Computed values

Au2O10Pd7 in P-1 was studied in r²SCAN, where its volume per atom equals 13.1 A^3/atom. TiMoN2 in P63/mmc was studied in r²SCAN, where its volume per atom equals 9.7 A^3/atom. Within GGA-PBEsol, GaInNi3Zn in P-6m2 is found to have a volume per atom of 14.6 A^3/atom. GaZn in I4_1md was studied in r²SCAN, where its volume per atom equals 16.4 A^3/atom. Within r²SCAN, MgHg3 in Pm-3m is found to have a volume per atom of 22.2 A^3/atom. GeMn4N8Zn3 in R3m was studied in r²SCAN, where its volume per atom equals 11.2 A^3/atom. Within r2SCAN+rVV10, HfSiTe (hafnium silicon telluride) in P4/nmm is found to have a volume per atom of 22.1 A^3/atom. As measured, it has a volume of 21.84 Å³/atom (diffraction). Within HSE06, Cs4Sb10Sn6Zn7 in R3c is found to have a volume per atom of 31.5 A^3/atom. Within r2SCAN+U, CuMgO8S2 in P2_1/c is found to have a volume per atom of 11.5 A^3/atom. SrTa2V2O11 in Cc was studied in r2SCAN+U, where its volume per atom equals 14.8 A^3/atom. Rb3PtIn in P-6m2 was studied in r²SCAN, where its volume per atom equals 53.0 A^3/atom. LiScTe4Tl2Zn in R3m was studied in r²SCAN, where its volume per atom equals 30.3 A^3/atom. Within r2SCAN+rVV10, Cs2MgTe2 in Ibam is found to have a volume per atom of 44.2 A^3/atom. zinc-blende InP in F-43m was studied in HSE06+D3, where its volume per atom equals 24.8 A^3/atom. In the lab, it shows a volume of 25.03 Å³/atom (diffraction). Within r2SCAN+U, PrVO4 in P21/c is found to have a volume per atom of 13.6 A^3/atom. Within r²SCAN, LiTi5C4O2 in P-3m1 is found to have a volume per atom of 9.8 A^3/atom. O4TaTi in P-42_1m was studied in HSE06, where its volume per atom equals 11.3 A^3/atom. Within r²SCAN, Tb7Al in Fm-3m is found to have a volume per atom of 29.8 A^3/atom. TaC (tantalum carbide) in P6_3/mmc was studied in r²SCAN, where its volume per atom equals 11.1 A^3/atom. When TaC (Fm-3m) is measured, the volume is 11.04 Å³/atom (diffraction). LiNi2Sn in Fm-3m was studied in r²SCAN, where its volume per atom equals 13.1 A^3/atom. When it is measured, the volume is 13.25 Å³/atom (diffraction). Within GGA-PBEsol, Bi2MoO6 in Pca21 is found to have a volume per atom of 13.7 A^3/atom. Experimentally, it has a volume of 13.64 Å³/atom (diffraction). Within r²SCAN, CuSiY in P6_3/mmc is found to have a volume per atom of 18.6 A^3/atom. In the lab, it shows a volume of 18.49 Å³/atom (diffraction). CdCu2O6W in Pbca was studied in r2SCAN+U, where its volume per atom equals 12.8 A^3/atom. Within r2SCAN+U, CoCs2O4Sn in I-4 is found to have a volume per atom of 19.6 A^3/atom. Cs4I2Te in I4/mmm was studied in r2SCAN+rVV10, where its volume per atom equals 52.3 A^3/atom. Within r²SCAN, O2S2Sc3 in C2/m is found to have a volume per atom of 15.9 A^3/atom. Within rev-vdW-DF2, Hg3O7S2 in C2 is found to have a volume per atom of 17.3 A^3/atom. Within r2SCAN+U, O5TaV in Cc is found to have a volume per atom of 11.2 A^3/atom. Experimentally, O5TaV (Pnma) has a volume of 16.19 Å³/atom (diffraction). Bi2HfNb in P4/nmm was studied in r2SCAN+D4, where its volume per atom equals 26.1 A^3/atom. Within r2SCAN+rVV10, Zn3In in P63/mmc is found to have a volume per atom of 17.3 A^3/atom. Within r2SCAN+rVV10, CuSbTe2 (copper antimony ditelluride) in C2/m is found to have a volume per atom of 27.7 A^3/atom. ZrTi4Mo in P-3m1 was studied in r²SCAN, where its volume per atom equals 17.9 A^3/atom.